| Formula | Space group | Case | Functional | Calculated band gap [eV] | experiment |
|---|---|---|---|---|---|
| YTaO4 | Cmmm | - | HSE06 | 4.17 | YTaO4 (phase not stated): optical gap = 5.0 eV (luminescence excitation spectrum) |
| GeScGa3Te7 | P3m1 | - | rev-vdW-DF2 | 0.00 | - |
| LiBiO3 | R-3 | - | mBJ | 2.24 | LiBiO3 (Pccn): band gap = 1.63 eV |
| marcasite RuP2 | - | - | WC | 0.48 | optical gap = 0.8 eV (single crystal, 298 K, contains 0.85 wt% Sn from flux, optical absorption edge) |
| HfMoS2Te2 | P3m1 | +0.8% biaxial strain parallel to (0001) | rev-vdW-DF2 | 0.00 | - |
| ordered Cd0.5Zn0.5S0.5Se0.5 | R3m | +0.5% biaxial strain parallel to (0001) | HSE06@PBE | 1.54 | Cd0.5Zn0.5S0.5Se0.5 (wurtzite, P63mc): band gap = 2.45 eV (film, 300 K, optical transmission) |
| Hf3SnO8 | P-4m2 | - | HSE06@PBE | 4.37 | - |
| α-Ga2O3 | R-3c | +1% uniaxial strain along [0001] | HSE06@PBE | 4.36 | unstrained Ga2O3 (α, corundum, R-3c): band gap = 5.1 eV |
| TiSi3O8 | C222 | - | r2SCAN | 3.40 | - |
| MgSnSe2 | P4mm | - | HSE06@PBE | 0.86 | - |
| ordered HfSn0.5Si0.5O4 | I-4m2 | +3% (001) biaxial strain, out-of-plane dimension fixed | PBE0 | 5.86 | - |
| Pt3Zn | Pm-3m | on the lattice of Pt3Sn | r2SCAN | 0.00 | - |